Formula  Space group  System  Theory  Remark  Result  measured
RuIr₅Ga₄  P4/mmm  (101) facet, 11.2 Å thick  DFT-PBEsol  -  surface energy 2.24 J/m²  -
ordered Ba₀.₇₅Ca₀.₂₅Te  P2/c  neutral V_Ba (site 2 of 3), supercell of 32 atoms  DD-r²SCANH  doubtful  net spin moment of the cell 0.500 μB; largest spin moment on one atom 0.157 μB  -
C15 TiCo₂  Fd3̄m  Ge_Ti, dopant: Ge, 25%  DFT-PBEsol  -  density of states within about 0.4 eV of the Fermi level 1.384 states/eV per atom  -
KScSeTe  R3m  (11-20) surface, 6.1 Å film  HSE03  -  calculated smallest direct gap 1.699 eV  -
Mg₂FeGa₃  P6₃/mmc  -  r²SCAN+rVV10  -  density of states within about 0.4 eV of the Fermi level 0.354 states/eV per atom; spin polarisation near the Fermi level -30.53 %; largest spin moment on one atom 2.276 μB  -
MgCuAs  -  thin (112̄0)-oriented layer, roughly 8 angstroms thick, using the ordered phase's crystallographic axes, outermost magnesium atoms replaced by mercury  HSEsol+SOC  -  electron affinity 4.39 eV  -
ordered Mo₁.₅W₀.₅S₃  Pm  -  DFT-PBEsol  -  density of states within about 0.4 eV of the Fermi level 0.394 states/eV per atom; energy of mixing from Mo2S3 and W2S3 in the P21/m structure -7.149 meV/atom  -
MgY₂Au  -  thin (110)-oriented layer, thickness of about 8 Å, with substitution of the outermost Au by Pd  v2-sregTM  -  calculated band gap 0.00 eV  -
HfAu₅  Cmmm  -  TASK  -  density of states within about 0.2 eV of the Fermi level 0.367 states/eV per atom  -
CoNi2  -  (0001) film, about 12 Å thick ({111} on the underlying cubic axes), with Fe for the outermost Ni  PBEsol+DMFT  -  largest lasting moment of a d shell in the paramagnet 1.938 μB; largest instantaneous moment of a d shell 2.482 μB; mass enhancement of the quasiparticles 3.012  -
CuAu-ordered copper indium sulfide  P4̄m2  Ga_In, substituted fraction x = 1/8  DFT-HSE06  -  calculated widest gap near the Fermi level 1.262 eV; calculated gap between filled and empty levels 1.262 eV  undoped CuInS2 (I-42d): band gap 1.53 eV (bulk)
Fe₃PbGe₂  P6/mmm  -  DFT-PBEsol  -  volume 15.0 Å³ per atom  -
Ag2HgSnS3Te  Cm  -  DFT-PBEsol  -  shear modulus (Hill average) 14.21 GPa; Young's modulus (Hill average) 38.98 GPa; Poisson's ratio (Hill average) 0.371; longitudinal speed of sound in a polycrystal 3.375 km/s; transverse speed of sound in a polycrystal 1.526 km/s; elastic Debye temperature 173.3 K  -
Hf₂TaNbCr₂N₆  C2  -  HISS  doubtful  volume 10.6 Å³ per atom  -
Cs₃YF₆  P1̄  neutral V_F (site 3 of 3), supercell of 30 atoms  DFT-HSE06  -  calculated widest gap near the Fermi level 6.171 eV; calculated gap between filled and empty levels 0.776 eV; net spin moment of the cell 1 μB  -
AgCu₂Al  P4mm  (110) facet, 6.5 Å thick  DFT-PBEsol  doubtful: the k-mesh, or the interpolation on it, may be too coarse  density of states within about 0.2 eV of the Fermi level 0.293 states/eV per atom  -
Zr₄NiGa  P4/mcc  (101) facet, 8.2 Å thick  r²SCAN-L  -  density of states within about 0.2 eV of the Fermi level 1.117 states/eV per atom  -
SrMgSe₂  R3̄m  (101̄0) facet, 9.5 Å thick  PBEsol+D3  doubtful: the cells may differ in a second way, such as a distortion that only some of them made, so their differences needn't come from the stated change  surface energy 1.08 J/m²  -
Ba₃SrSn₂O₈  Amm2  -  HSE12  -  calculated band gap 4.95 eV  -
LaAu₂Ge₂  P4/nmm  neutral V_Au (4-fold site), supercell of 30 atoms  DFT-r2SCAN  -  density of states within about 0.4 eV of the Fermi level 0.374 states/eV per atom  -
IrRh₃  I4/mmm  Mn_Rh (site 1 of 2), substituted fraction x = 1/24  DFT-r2SCAN  -  density of states within about 0.4 eV of the Fermi level 1.137 states/eV per atom; spin polarisation near the Fermi level 0.16 %; largest spin moment on one atom 3.786 μB  -
ScFe₄P₂  P4₂/mnm  (001) facet, 8.8 Å thick  DFT-PBEsol  -  mean distance to the nearest neighbour 2.286 Å; distance between the film's outermost nuclei 7.250 Å; shortest distance between two atoms 2.208 Å  -
Li₂HfCl₆ (lithium hafnium chloride)  -  Br_Cl in a sheet, substituted fraction x = 1/24  DFT-r2SCAN  -  substitution energy 0.49 eV  -
B₂S₂O₉  C2  atomically thin sheet, 2-layer  r²SCAN+D3(BJ)  -  cleavage energy 0.22 J/m²  -
Mo₅Ag₂  I4/mmm  Zn_Ag, dopant: Zn, 10%  DFT-r2SCAN  doubtful: the cells may differ in a second way, such as a distortion that only some of them made, so their differences needn't come from the stated change  density of states within about 0.4 eV of the Fermi level 0.714 states/eV per atom  -
Zr₂Ta₂MoC₅  C2/m  neutral Mo_Ta, supercell of 30 atoms  r²SCAN+SOC  -  density of states within about 0.4 eV of the Fermi level 0.268 states/eV per atom  -
NbIrZn  P6̄2m  Mg_Zn, substituted fraction x = 1/9  DFT-r2SCAN  -  substitution energy 0.46 eV  -
TaPt₂  I4/mmm  (001) facet, 4.2 Å thick  r²SCAN+SOC  -  density of states within about 0.2 eV of the Fermi level 1.131 states/eV per atom  -
chalcopyrite zinc silicon phosphide  I4̄2d  Ru_Si, dopant: Ru, 25%  DD-r²SCANH  -  calculated widest gap near the Fermi level 0.985 eV; calculated gap between filled and empty levels 0.985 eV  ZnSiP2 (chalcopyrite, I-42d): band gap 2.1 eV (earlier experiments on single crystals)
Ba₂SrIn  P4mm  Ca_Ba (12-fold site), substituted fraction x = 1/16  DFT-HSE06  -  density of states within about 0.4 eV of the Fermi level 0.970 states/eV per atom  -
Ag5Cu3  I4mm  -  DFT-PBEsol  -  density of states within about 0.2 eV of the Fermi level 0.253 states/eV per atom; shear modulus (Hill average) 37.29 GPa; Young's modulus (Hill average) 102.3 GPa; elastic constant C11 163.0 GPa; elastic constant C12 116.7 GPa; elastic constant C13 121.9 GPa  -
Ga₈Te₃SeS₄  P1  neutral Seᵢ, 32-atom supercell, elemental reference states  HSE06+D3(BJ)  doubtful: it includes the strain energy of another functional's geometry  formation energy 1.24 eV  -